DFT results

## NbAl<sub>2</sub> (#65)
PBEsol results
lowest optical phonon at the zone centre (negative if imaginary): 175.3 cm⁻¹

## Mo<sub>2</sub>RhNi (#47)
PBEsol results
transverse speed of sound in a polycrystal: 3.462 km/s
elastic Debye temperature: 482.8 K

## TiV<sub>2</sub>S<sub>4</sub>Se<sub>2</sub> (#164)
PET-OMat-S (machine-learned potential) results
remark: doubtful: it includes the strain energy of another functional's geometry
formation energy: -0.93 eV/atom

## AuScS<sub>2</sub> (#166)
PBEsol results
static dielectric constant: 13.9

## GaBiTe<sub>2</sub> (#166)
PBEsol results
theoretical band gap: 0.00 eV

## Mg2Nb2S7 (C2/m)
PBEsol results
lowest optical phonon at the zone centre (negative if imaginary): -113.9 cm⁻¹

## In<sub>2</sub>AlSb<sub>3</sub> (#156), keeping the In<sub>2</sub>GaSb<sub>3</sub> lattice
PBEsol results
remark: without LO-TO splitting
highest zone-center phonon frequency: 311 cm-1

## Al<sub>4</sub>Te<sub>3</sub>SeAt<sub>4</sub> (#1), at a pressure of 1 GPa
HSE06+D3 results
theoretical band gap: 1.92 eV

## KLu<sub>2</sub>NbO<sub>6</sub> (#146)
r2SCAN+D3(BJ)-ATM results
remark: doubtful
mean electron effective mass: 3.66 m_e

## Ti<sub>2</sub>V<sub>2</sub>C<sub>3</sub> (#139)
PET-OMat-S (machine-learned potential) results
lowest optical phonon at the zone centre (negative if imaginary): 227.0 cm⁻¹

## B19 MoIr (#51)
LDA results
density of states within about 0.2 eV of the Fermi level: 0.674 states/eV per atom
mean Fermi velocity: 5.745 10⁵ m/s

## CsAcSeTe (R3m), -1.6% uniaxial strain along [0001]
HSE06 results
remark: without LO-TO splitting
highest zone-center phonon frequency: 129 cm-1

## Pt<sub>2</sub>Pd<sub>2</sub>Zn (#71)
PBEsol+DMFT results
largest lasting moment of a d shell in the paramagnet: 0.059 μB
largest instantaneous moment of a d shell: 0.697 μB
mass enhancement of the quasiparticles: 1.053

## Mo2Ru3Ni (P3m1)
PET-OMat-S (machine-learned potential) results
bulk modulus: 249 GPa

## MoPt<sub>2</sub> (#71), biaxially strained by +1.6% in the (100) plane, cell otherwise fixed
HSE06 results
theoretical band gap: 0.00 eV

## MgLa<sub>2</sub>O<sub>4</sub> (#74)
HSE06 results
bulk modulus: 97 GPa

## Pb3Zr2SnO9 (P3m1), on the lattice of Pb3Zr2TiO9
PBEsol results
theoretical smallest direct gap: 2.932 eV

## Y<sub>2</sub>TiRh<sub>3</sub> (#123)
PET-OMat-S (machine-learned potential) results
bulk modulus: 128 GPa

## Ga<sub>7</sub>AlN<sub>5</sub>As<sub>3</sub> (#156)
r²SCAN results
elastic Debye temperature: 441.7 K

## Ba3SrN4I2 (P1)
r²SCAN results
remark: without LO-TO splitting
highest zone-center phonon frequency: 1271 cm-1

## Ca<sub>2</sub>PdCuP<sub>2</sub> (#187)
MACE-MPA-0 (machine-learned potential) results
shear modulus (Hill average): 36.68 GPa
Young's modulus (Hill average): 94.24 GPa
elastic constant C11: 155.6 GPa
elastic constant C12: 70.75 GPa
elastic constant C13: 44.40 GPa
elastic constant C33: 78.25 GPa

## SrHgIn2Ge (I4mm)
PET-MAD-S 1.6 (machine-learned potential) results
formation energy: -0.38 eV/atom

## Ag<sub>2</sub>CdSe<sub>4</sub> (#88), at a pressure of 6 GPa
r²SCAN results
change in volume: -9.440 %

## VNbMoP<sub>3</sub> (#146), +1.6% biaxial strain parallel to (0001)
r²SCAN results
remark: without LO-TO splitting
highest zone-center phonon frequency: 407 cm-1

## Al<sub>2</sub>BP<sub>2</sub>As (#156), -1.5% biaxial strain parallel to (10-10)
GW (G₀W₀@r2SCAN) results
theoretical smallest direct gap: 2.176 eV

## AgCuAlGaTe<sub>4</sub> (#82)
LDA results
formation energy: -0.26 eV/atom

## In<sub>2</sub>ZrBr<sub>6</sub> (#164)
LDA results
lowest optical phonon at the zone centre (negative if imaginary): -37.27 cm⁻¹

## 1T-TiSe<sub>2</sub>, ε_[1-100] = -2.4%, uniaxial
LDA results
volume: 19.6 Å³/atom
measured: unstrained TiSe2 (P-3m1): volume = 21.60 Å³/atom (diffraction)

## Ca<sub>2</sub>Zn<sub>4</sub>B<sub>4</sub>ON (#65)
PBEsol results
elastic Debye temperature: 575.0 K

## Zr<sub>2</sub>AlO (#194)
r²SCAN results
density of states within about 0.2 eV of the Fermi level: 0.568 states/eV per atom

## Heusler NbRu<sub>2</sub>Ga (#225)
PBEsol results
volume: 14.4 Å³/atom

## CsCl-type CoSi (Pm-3m)
PBEsol results
net magnetic moment: 0.24 μB/atom